* Sn8MnHg7Ag16Se8S24 [Cm]: r2SCAN+rVV10 formation energy from the elements -0.3 eV/atom
* warwickite-type MgGaO4B: r2SCAN, quasi-harmonic to first order coefficient of linear thermal expansion parallel to c at 300 K from DFT with the r2SCAN functional 2.9 ppm/K
* ReIn24As7Se24 [P1]: r2SCAN+rVV10 calculated energy gap 0.3 eV
* Hf2AlSi (hafnium aluminum silicide) [Amm2], (110) facet: r²SCAN E_vac − EF 4.4 eV
* Ta4FeSi [P4/mcc], (211) surface: r²SCAN (remark: on (211), with the saddle 0.93 eV below the gas) activation barrier Ea for dissociative adsorption of H2O(g) calculated with the r2SCAN functional 0.00 eV
* Ti4N (titanium nitride) [Cmmm], (110) facet, slab: large: r²SCAN ΔE_Cl* (r2SCAN) -3.02 eV, OH adsorption energy (r2SCAN) -2.90 eV, r2SCAN adsorption energy of Cl relative to that of OH -0.118 eV
* Al2Mg2Po5 [P-3m1]: r²SCAN formation energy from the elements -0.5 eV/atom
* MgFeGaO4 (magnesium iron gallium oxide) [Imma]: r²SCAN elongation of the Wulff polyhedron 1.02, degree of flatness of the equilibrium particle shape 1.06, area fraction of the dominant facet family in the Wulff shape 39 %, Wulff-averaged surface energy 1.343 J m-2, formation energy at a particle size of 5 nm -2.060 eV/atom, equilibrium crystal shape (ECS) sphericity Ψ 0.91
* La2Mo3O12 (lanthanum molybdenum oxide) [C2/c]: HSE06 calculated smallest direct band-gap energy Eg,dir 5.26 eV, calculated electronic band gap Eg with SOC included 5.26 eV, mass density 4.82 g/cm^3, decomposition energy (negative if stable) 21 meV atom⁻¹ [measured: band gap 3.6 eV (crystalline La2Mo3O12 with isolated MoO4 tetrahedra, powder, diffuse reflectance), density 4.77 g/cm³ (given as specific gravity)]
* La4Ti3O12 (lanthanum titanium oxide) [R-3]: r²SCAN self-trapped electron level depth 1.27 eV, EST (electron) 0.50 eV, energy level below the CBM of an electron self-trapped on Ti 1.27 eV
* V2Ti3Cr3Li4O16 [Cm]: r²SCAN modulus of rigidity (G) 77 GPa, elastic modulus 198 GPa
* LiAsSe2 [Cc]: r²SCAN magnetic moment per atom 0.0 Bohr magnetons per atom
* LaSe2S [Cmcm]: r2SCAN+D4 modulus of rigidity (G) 28 GPa, elastic modulus 72 GPa
* V3Ga2N (vanadium gallium nitride) [P4_132], (110) facet: r2SCAN+rVV10 surface energy γ 2.2 J m-2
* intermetallic ScBe2 [P6/mmm], (11-22) facet: r2SCAN+rVV10 surface energy γ 1.8 J m-2
* stannite GaZn2CuSe4: HSE06 p-type Fermi surface complexity factor calculated with the HSE06 hybrid functional 1.0, smallest principal hole effective mass (HSE06) 0.57 m_e, HSE06 hole effective mass along the heaviest direction 0.74 m_e, HSE06 minimum direct VB1–VB2 splitting near the VBM 0.01 eV, assured hole complexity factor calculated with the HSE06 hybrid functional 1.0, assured HSE06 hole DOS effective mass 0.69 m_e
* GeSe3 [P2_1/m]: r2SCAN+rVV10 calculated energy gap 0.1 eV [measured: GeSe3 (amorphous): optical gap 2.09 eV (film, PECVD, as-deposited, contains hydrogen, Tauc plot)]
* intermetallic Y2GaSn [P2_1/m], (10-1) facet: r²SCAN (remark: on (10−1), O next to Y, H to Ga and Y) DFT-r2SCAN reaction barrier for H2O dissociation from the adsorbed molecular precursor 0.43 eV, DFT-r2SCAN energy of side-by-side H2O dissociation products -2.16 eV, ETS for H2O dissociation in r2SCAN -0.452 eV
* Y5Re2O12 (yttrium rhenium oxide) [C2/m]: r²SCAN modulus of rigidity (G) 80 GPa, elastic modulus 209 GPa
* Ca4MnF10 (calcium manganese fluoride) [I4/m]: r2SCAN+U (remark: the magnetic order is undecided) magnetic moment per atom 0.3 Bohr magnetons per atom
* Mg5Te4Se [P3m1], (11-20) surface: r2SCAN+rVV10 surface energy γ 0.4 J m-2
* MgCd7O8 [Cm]: HSE06 calculated electronic band gap Eg with SOC included 1.44 eV, mass density 6.21 g/cm^3, decomposition energy (negative if stable) 35 meV atom⁻¹
* CdTa2O6 (cadmium tantalum oxide) [Pbcn], (201) facet: r2SCAN+rVV10 surface energy γ 1.4 J m-2
* MgBeO2 (magnesium beryllium oxide) [I-42d]: r²SCAN STH level depth 2.85 eV, EST (hole) 0.85 eV